[r2SCAN+U] Cr2 Li1 O4 (C2/c, #15): theoretical band gap Eg = 0.48 eV
[DFT-HSE06] F4 Lu2 Na1 O4 Ta1 (I-4, #82): theoretical minimum direct band gap = 7.11 eV
[DFT-r2SCAN] Al1 Mg1 Th1 (I4/mmm, #139): cell volume per atom = 25.3 Å3/atom
[r2SCAN+rVV10 with independent particles and HSE06's gap, at long wavelengths] As1 La3 Rb2 S4 (R-3m, #166), gap: HSE06, wavelength: 589, thickness: 500: static refractive index in the independent-particle approximation = 2.42, Δn(ω→0) in the IPA = 0.147
[DFT-r2SCAN] Mn1 Ni4 Th1 (P-62m, #189): maximum local magnetic moment = 3.62 Bohr magnetons, magnetisation μ0M = 0.64 T, magnitude of the spin polarisation P at the Fermi energy = 49 %, energy of the lowest non-ferromagnetic order relative to the ferromagnetic state = 14 meV per magnetic atom
[DD-RSH-CAM with spin-orbit coupling] Ag1 Na1 S1 (Cmcm, #63): theoretical band gap Eg = 3.04 eV
[DFT-HSE06] RhTeCl (P63/mmc): theoretical band gap Eg = 1.48 eV; vs expt.: RhTeCl (Cm): band gap 0.7 eV (295 K, transmission EELS onset)
[DFT-r2SCAN] Be1 Si1 Ti1 (Pnma, #62): mass density = 3.84 g/cc, energy above the convex hull of competing phases = -41 meV/atom, cohesive energy Ec = 4.97 eV per atom, electronic density of states at the Fermi level N(EF) = 0.28 per eV per atom
[r2SCAN+U] Co1 Fe3 Li4 O8 (C2/m, #12): mass density = 4.37 g/cc
[r2SCAN+rVV10] orthorhombic barium bromide (Pnma, #62): mass density = 4.90 g/cc, energy above the convex hull of competing phases = -844 meV/atom, cohesive energy Ec = 4.29 eV per atom; vs expt.: density 4781 kg/m³, or 4.781 g/cm³ (297 K), cohesive energy 3.97 eV per atom
[DFT-PBE] Ruddlesden-Popper SrSm2Al2O7: cell volume per atom = 11.7 Å3/atom
[r2SCAN+rVV10] Cl4 I2 Pt1 Tl2 (I4/mmm, #139): theoretical minimum direct band gap = 0.81 eV